Calculated properties

With PET-MAD-S 1.6 (machine-learned potential), we obtain for Mg$_6$ZnO$_7$ (space group R$\bar{3}$m, #166) (-2.25% equibiaxial strain in (10$\bar{1}$0)) an E(ε) − E(0) of 11.85 meV per atom and an average of the two in-plane principal stresses (tension taken as positive) of -9.418 GPa. Calculations on ordered Cd$_{0.875}$Hg$_{0.125}$Se (space group Cm, #8) with Stillinger-Weber (force field) yield a frequency of the lowest Γ-point optical mode (negative values denote imaginary frequencies) of 64.86 1/cm. Calculations on CdCoO$_2$ (space group R$\bar{3}$m, #166) (-1.2% equibiaxial strain in (11$\bar{2}$0)) with PBEsol yield a volume per atom of 10.9 Å³/atom. Calculations on an atomically thin sheet of Sc$_2$SeTe$_2$ with PBE (remark: doubtful) yield an ionization energy of 5.34 eV. Calculations on ordered GaP$_{0.5}$Sb$_{0.5}$ (space group P3m1, #156) (lattice parameters set to In$_2$PSb values) with r2SCAN yield an electronic DOS in a window of about ±0.2 eV centered on the Fermi energy of 0.078 states/eV per atom. With LDA, we obtain for CuAl$_3$ (space group Pm$\bar{3}$m, #221) a volume per atom of 14.4 Å³/atom. With PET-OMat-S (machine-learned potential), we obtain for K$_3$Na$_3$Cu$_6$As$_4$ (space group Cm, #8) a frequency of the lowest Γ-point optical mode (negative values denote imaginary frequencies) of 42.24 1/cm. Calculations on RbAsTe$_2$ (space group P4/mbm, #127) with PET-MAD-S 1.6 (machine-learned potential) yield a polycrystalline shear modulus in the Voigt-Reuss-Hill approximation of 7.55 GPa, a modulus of elasticity (Hill average) of 19.68 GPa, a c$_{11}$ of 20.14 GPa, a c$_{12}$ of 14.03 GPa, a c$_{13}$ of 7.67 GPa and a c$_{33}$ of 59.65 GPa. With PET-OMat-S (machine-learned potential), we obtain for CeRu2Si2 (cerium ruthenium silicide) (space group #139) (-3% uniaxial strain along [100], other dimensions held) an E(ε) − E(0) of 11.09 meV per atom and a σ$_{uniaxial}$ (tensile > 0) of -6.985 GPa. With r2SCAN, we obtain for ordered ZnS$_{0.6}$Se$_{0.4}$ (space group R3m, #160) a ΔE$_f$ of -0.92 eV atom⁻¹. Calculations on ordered Ta$_{0.5}$Nb$_{0.5}$Co$_2$ (space group F$\bar{4}$3m, #216) with PBE yield a volume per atom of 12.6 Å³/atom. With PBE, we obtain for CdMnSSe (space group Cm, #8) (-1.5% equibiaxial strain in (001)) a largest single-site spin moment (m$_{max}$) of 4.196 μB. Calculations on ordered In$_{0.5}$Al$_{0.5}$N (space group P3m1, #156) with AM05 yield a calculated minimum direct energy gap of 0.705 eV. Experiment gives In0.5Al0.5N (alloy, wurtzite, P63mc) an optical gap of 2.56 eV (film, sputtered on sapphire, degenerate n-type 10^20-10^21 cm-3, Burstein-Moss shifted). Calculations on NiPt (space group P$\bar{6}$m2, #187) with PBEsol yield a ΔE$_f$ of -0.01 eV atom⁻¹. In the lab, NiPt (P4/mmm) shows a formation enthalpy of -19 kJ/mol (298 K, calorimetry). Calculations on Co3Pt3PdZn (space group P4mm) with AM05 yield an electronic DOS in a window of about ±0.2 eV centered on the Fermi energy of 1.043 states/eV per atom, a spin polarization around the Fermi energy of -64.54 % and a largest single-site spin moment (m$_{max}$) of 1.849 μB. With LDA, we obtain for a sheet of WMoS4 an electron affinity χ of 4.25 eV. With PBEsol, we obtain for Mg2OsH6 (space group Fm-3m) (remark: without LO-TO splitting) a maximum zone-center phonon frequency (no LO-TO splitting) of 2097 1/cm. Calculations on tetragonal perovskite lead(II) titanate with vdW-DF-cx yield a volume per atom of 12.4 Å³/atom. As measured, it has a volume of 12.67 Å³/atom (158 K, diffraction). Calculations on BaPbZr$_2$O$_6$ (space group Pmm2, #25) (+1.5% equibiaxial strain in (001)) with LDA yield a volume per atom of 14.5 Å³/atom. Calculations on HfZr$_2$TiO$_8$ (space group Pmm2, #25) with LDA yield a volume per atom of 10.4 Å³/atom. Calculations on MnFeNi$_6$ (space group P4/mmm, #123) with MACE-MPA-0 (machine-learned potential) (remark: without LO-TO splitting) yield a maximum zone-center phonon frequency (no LO-TO splitting) of 265 1/cm. With rev-vdW-DF2, we obtain for CdP$_2$SnS$_6$ (space group R$\bar{3}$, #148) (R$\bar{3}$-ordered, unlike-pair fraction 100%) a crystal density of 3.479 g/cm³, a ⟨d$_{NN}$⟩ of 2.204 Å, a unit-cell edge length a of 6.431 Å and a cell length c of 38.82 Å. With r²SCAN+D3(BJ), we obtain for Hg2SO4 (space group P2/c) a m$_e$* of 0.38 m₀. Calculations on Cr3Se4 (space group C2/m) (spins ferromagnetic) with PBEsol yield a total magnetic moment per atom of 1.36 μB/atom. With PBE, we obtain for Si$_4$GeC$_3$ (space group P$\bar{4}$3m, #215) a unit-cell edge length a of 4.685 Å, a crystal density of 3.569 g/cm³, a ⟨d$_{NN}$⟩ of 2.004 Å, a shortest center-to-vertex distance in the Ge coordination polyhedron of 2.216 Å and a distance from germanium to the furthest atom in its first coordination sphere of 2.216 Å. With LDA, we obtain for MnCoPt$_6$ (space group P4/mmm, #123) an electronic DOS in a window of about ±0.2 eV centered on the Fermi energy of 1.366 states/eV per atom, a spin polarization around the Fermi energy of -30.01 % and a largest single-site spin moment (m$_{max}$) of 3.675 μB. Calculations on KGaSiO$_4$ (space group P6$_3$, #173) with MACE-MPA-0+D3(BJ) (machine-learned potential) yield a ΔE$_f$ of -2.55 eV atom⁻¹. With LDA, we obtain for SnSeTe (space group P6$_3$mc, #186) an electronic DOS in a window of about ±0.2 eV centered on the Fermi energy of 0.567 states/eV per atom. Calculations on Ru$_3$Ti (space group Immm, #71) with PBE yield a volume per atom of 14.3 Å³/atom. With r2SCAN, we obtain for disilver telluride (Ag$_2$Te) (space group F$\bar{4}$3m, #216) a volume per atom of 24.0 Å³/atom. When Ag2Te (P21/c) is measured, the volume is 22.56 Å³/atom (297 K, diffraction). Calculations on MgAgB$_2$ (space group P$\bar{6}$m2, #187) (pressurized to 6 GPa) with r2SCAN yield an electronic DOS in a window of about ±0.2 eV centered on the Fermi energy of 0.255 states/eV per atom and a mean carrier speed at the Fermi energy of 8.381 10⁵ m/s. Calculations on rock-salt indium mononitride with PBE yield a polycrystalline shear modulus in the Voigt-Reuss-Hill approximation of 95.18 GPa, a modulus of elasticity (Hill average) of 238.1 GPa, a c$_{11}$ of 251.7 GPa, a c$_{12}$ of 113.0 GPa, a c$_{44}$ of 117.7 GPa and a VRH Poisson's ratio of 0.251.